{"formula": "BeMgZn2Te4", "sg": "P-42m", "xc": "DFT (LDA)", "volume [Å³/atom]": 26.9}
{"formula": "Hf3TiRh4P4", "sg": "P-43m", "xc": "DFT (r2SCAN)", "volume [Å³/atom]": 17.0}
{"formula": "Sc4Zr2Bi2ON", "sg": "I4/mmm", "xc": "DFT (r2SCAN)", "volume [Å³/atom]": 18.3}
{"formula": "antifluorite Li2O", "case": "+0.8% biaxial strain in the (110) plane", "xc": "r2SCAN-L", "volume [Å³/atom]": 8.0, "measured": "unstrained Li2O (Fm-3m): volume 8.18 Å³/atom (diffraction)"}
{"formula": "rhombohedral BaTiO3", "case": "+1% biaxial strain in the (10-10) plane", "xc": "DFT (PBEsol)", "volume [Å³/atom]": 12.9, "measured": "unstrained BaTiO3 (R3m): volume 12.83 Å³/atom (diffraction)"}
{"formula": "AgCuF6", "sg": "R-3", "xc": "r2SCAN+D4", "volume [Å³/atom]": 12.2}
{"formula": "TiAlO3", "sg": "R-3", "case": "-0.5% biaxial strain in the (0001) plane", "xc": "DFT (PBEsol)", "volume [Å³/atom]": 9.4}
{"formula": "BaAg2SiSe4", "sg": "I222", "xc": "DFT (LDA)", "volume [Å³/atom]": 24.4}